DFT results

crystal, space group, system, measured, method, volume [Å³/atom]
tetragonal Ba2SiP4, No. 122, -, -, r2SCAN meta-GGA, 26.1
orthorhombic BaMo2N4, No. 36, no spin, -, r2SCAN meta-GGA, 14.2
monoclinic ZnScNb2N5, No. 8, -, -, r2SCAN meta-GGA, 12.1
WRuIr2Pt, C2/m, -, -, r2SCAN meta-GGA, 14.5
orthorhombic LiCoBr2F, No. 38, -, -, r2SCAN+U, 19.8
CoGaSn2Sb3, Pmn21, -, -, r2SCAN+rVV10, 23.4
orthorhombic YCu2, No. 74, no spin, YCu2 (Imma): volume 18.07 Å³/atom (diffraction), r2SCAN meta-GGA, 17.6
tetragonal Ta4VB2As, No. 140, -, -, r2SCAN meta-GGA, 13.4
monoclinic LaSnTaO6, No. 14, -, -, r2SCAN+rVV10, 13.2
monoclinic CrGa4Ge, No. 12, -, -, r2SCAN meta-GGA, 18.6
FeAl2Ge, P4/nmm, no spin, -, r2SCAN meta-GGA, 14.2
rhombohedral MgZrAs2Se6, No. 166, -, -, r2SCAN+rVV10, 23.5
rhombohedral YCuAlP, No. 160, -, -, r2SCAN+rVV10, 18.6
monoclinic Cr2SnO5, No. 15, -, -, r2SCAN+U+rVV10, 10.4
tetragonal CuPdO2, No. 141, -, -, r2SCAN+U, 11.7
monoclinic AgBi2GaO5, No. 7, -, -, r2SCAN+rVV10, 14.9